According to r2SCAN+rVV10, niobium diselenide (P63/mmc) (at 1 GPa) has a volume per atom of 21.6 Å³ per atom. In experiments on NbSe2 (P63/mmc) at ambient pressure, the volume is 21.44 Å³/atom (diffraction).
According to EAM (force field), FeCoNi2 (Pmmm) (-1% biaxial strain in the (001) plane) has a volume per atom of 11.0 Å³ per atom.
According to DFT (PBEsol), rock-salt SnSe (Fm-3m) has a volume per atom of 26.2 Å³ per atom. When it is measured, the volume is 27.27 Å³/atom (diffraction).
According to optB88-vdW, rock-salt zirconium mononitride has a volume per atom of 12.3 Å³ per atom. When it is measured, the volume is 11.99 Å³/atom (diffraction).
At the DFT (PBE) level, TlLiTi4O8 (F-43m) shows a volume per atom of 12.4 Å³ per atom.
At the MACE-MPA-0 (machine-learned potential) level, Sb2B3N5 (R3m) (at 10 GPa) shows a volume per atom of 9.7 Å³ per atom.
According to GFN1-xTB (tight binding), NbWS2Se2 (P-6m2) (at 1 GPa) has a volume per atom of 17.0 Å³ per atom.
According to MACE-MPA-0 (machine-learned potential), bismuth scandate (I4/mcm) has a volume per atom of 13.4 Å³ per atom. In experiments on BiScO3 (C2), the volume is 13.73 Å³/atom (diffraction).
At the PBE+D3 level, 2H-silicon carbide (-1.5% uniaxial strain along [11-20]) shows a volume per atom of 10.3 Å³ per atom. Experimentally, unstrained SiC (P63mc) has a volume of 10.34 Å³/atom (diffraction).
At the GFN1-xTB (tight binding) level, Ti5SnN6 (C2/m) (+4.5% biaxial strain in the (001) plane) shows a volume per atom of 9.3 Å³ per atom.
At the DFT (PBEsol) level, SrCaHfIrO6 (I-4) (+1.5% uniaxial strain along [100]) shows a volume per atom of 12.5 Å³ per atom.
At the DFT (r2SCAN) level, Ta3Si5 (P4/mmm) shows a volume per atom of 14.9 Å³ per atom.
According to WC, NbN (P63mc) has a volume per atom of 12.9 Å³ per atom. Measurements on NbN (Fm-3m) find a volume of 10.47 Å³/atom (diffraction).
According to Stillinger-Weber (force field), Hg2SSe (P3m1) (-1.2% biaxial strain in the (0001) plane) has a volume per atom of 26.2 Å³ per atom.
At the DFT (LDA) level, TiO2(B) (C2/m) (+3% biaxial strain in the (001) plane) shows a volume per atom of 12.0 Å³ per atom. Measurements on unstrained TiO2 (P42/mnm) find a volume of 10.40 Å³/atom (diffraction).
At the PBE+D3(BJ) level, Sn4GeS5Se5 (P3m1) (-2% uniaxial strain along [11-20]) shows a volume per atom of 23.2 Å³ per atom.
According to PBE+U, CaMnInF7 (C2/c) has a volume per atom of 15.4 Å³ per atom.
At the DFT (r2SCAN) level, Ag2CuAl9 (P4/mmm) shows a volume per atom of 15.8 Å³ per atom.
According to revTPSS, NbNiAl2 (I-4m2) (+2% uniaxial strain along [100]) has a volume per atom of 14.5 Å³ per atom.
According to MACE-MPA-0 (machine-learned potential), ordered Hf0.5Ti0.5Si (P21/m) (+2% biaxial strain in the (100) plane) has a volume per atom of 16.5 Å³ per atom.
At the DFT (PBE) level, Li2TaNbS6 (R3) shows a volume per atom of 19.5 Å³ per atom.
At the DFT (r2SCAN) level, ordered SnSe0.4Te0.6 (R-3m) (+1.2% uniaxial strain along [0001]) shows a volume per atom of 30.3 Å³ per atom.
At the DFT (PBEsol) level, Cd2ZnS2Se (I-4m2) (+1% biaxial strain in the (001) plane) shows a volume per atom of 24.0 Å³ per atom.
At the PET-OMat-S (machine-learned potential) level, Nb3CN2 (Immm) shows a volume per atom of 11.3 Å³ per atom.
At the DFT (PBEsol) level, zirconium germanate (P-4m2) (at 3 GPa) shows a volume per atom of 10.4 Å³ per atom. As measured, ZrGeO4 (I41/a) at ambient pressure has a volume of 10.41 Å³/atom (diffraction).
At the SevenNet-l3i5 (machine-learned potential) level, Pb2GeS3 (P-3m1) (-2.4% biaxial strain in the (0001) plane) shows a volume per atom of 24.2 Å³ per atom.
At the DFT (PBE) level, WTaN2 (P3m1) shows a volume per atom of 12.5 Å³ per atom.
According to PET-OMat-S (machine-learned potential), Co2AlGa (Fm-3m) has a volume per atom of 11.8 Å³ per atom.
At the GFN1-xTB (tight binding) level, WS2 (P21/c) shows a volume per atom of 17.1 Å³ per atom. When WS2 (R3m) is measured, the volume is 17.74 Å³/atom (diffraction).
According to DFT (PBEsol), Zn3Bi2 (Pn-3m) has a volume per atom of 26.9 Å³ per atom.
At the DFT (r2SCAN) level, Li3Ru3PdO8 (R-3m) shows a volume per atom of 10.1 Å³ per atom.
At the DFT (PBEsol) level, Ru2AlNi (P2/m) (at 5 GPa) shows a volume per atom of 12.5 Å³ per atom.